First-principles data

r2SCAN+SOC gives Hf3TaO [Pm-3m] (+4.5% uniaxial strain along [110]) a near-Fermi-level density of states (DOS, window half-width ≈ 0.2 eV) of 0.480 states/eV per atom, an E_strained − E_unstrained of 23.29 meV/atom and a uniaxial stress (+ tensile, − compressive) of 9.335 GPa.
HSE06 gives Rb3NaCuI5 [Imm2, #44] a ΔE_f of -1.3 eV atom⁻¹.
r2SCAN predicts that BaMg2P2 [P-3m1, #164] has a ΔE_f of -1.1 eV atom⁻¹.
TASK predicts that Li2Tl2STe3 [C2, #5] has a calculated energy gap of 1.4 eV.
HSE06 gives Ti3Cu [Fm-3m, #225] (at the lattice parameters of Ti3Ir) a calculated energy gap of 0.0 eV.
PET-OMAD-S (machine-learned potential) predicts that BaSr3Mg2P4 [Cm, #8] has a ΔE_f of -1.0 eV atom⁻¹.
SevenNet-0 (machine-learned potential) predicts that Ga4PAsSb2 [Pmm2, #25] (remark: without LO-TO splitting) has an ω_max(Γ) of 295 1/cm.
HISS gives Pd10ZnCd [C2/m] a volume per atom of 15 Å³/atom.
PBEsol predicts that Lu2GeMoO8 [I-4, #82] has a ΔE_f of -2.7 eV atom⁻¹.
PBEsol predicts that PbS (lead sulfide) [R3m, #160] (remark: without LO-TO splitting) has an ω_max(Γ) of 226 1/cm. In the lab, PbS (Fm-3m) shows a highest zone-centre phonon of 65 cm⁻¹ (at 300 K).
PBEsol predicts that Ca3AuAl3Si2 [P-62m] has a compression modulus of 74 GPa.
HSE06+D3(BJ) predicts that SnBr2I2 [C2/c, #15] (remark: doubtful) has a direction-averaged hole mass m_h (harmonic mean) of 1.825 m0.
r2SCAN+D3(BJ)+SOC predicts that WSTe [P-6m2, #187] (remark: doubtful) has a calculated energy gap of 0.0 eV.
SG4 gives TiRhZn [C2/c, #15] a volume per atom of 14 Å³/atom.
PET-OMAD-S (machine-learned potential) gives MgCd3S4 [R3m, #160] a volume per atom of 24 Å³/atom.
MACE-MPA-0 (machine-learned potential) predicts that hexagonal tricobalt nitride has a volume per atom of 9 Å³/atom.
M06-2X gives LiCaBO3 (lithium calcium borate) [P-1, #2] a calculated E_g^dir of 9.109 eV.
PBEsol predicts that HfTe [P-6m2, #187] (at 8 GPa) has a near-Fermi-level density of states (DOS, window half-width ≈ 0.2 eV) of 0.108 states/eV per atom.
PET-OMAD-S (machine-learned potential) gives Sn5Ge2Si3 [R3m, #160] a compression modulus of 51 GPa.
HSE06 gives In3BN4 [P-43m, #215] a volume per atom of 12 Å³/atom.
SevenNet-0 (machine-learned potential) gives GaAlAs2Sb4 [Cm, #8] a lowest Γ-point phonon frequency excluding acoustic modes (imaginary reported as negative) of -63.85 1/cm.
PET-MAD-S 1.6 (machine-learned potential) predicts that HfZrN2 [P63/mmc, #194] (remark: without LO-TO splitting) has an ω_max(Γ) of 602 1/cm.
r2SCAN gives Zr2N2Te [P63/mmc, #194] a lowest Γ-point phonon frequency excluding acoustic modes (imaginary reported as negative) of 67.85 1/cm.
AM05 gives MgRh2CuB [P4/mmm, #123] (remark: without LO-TO splitting) an ω_max(Γ) of 675 1/cm.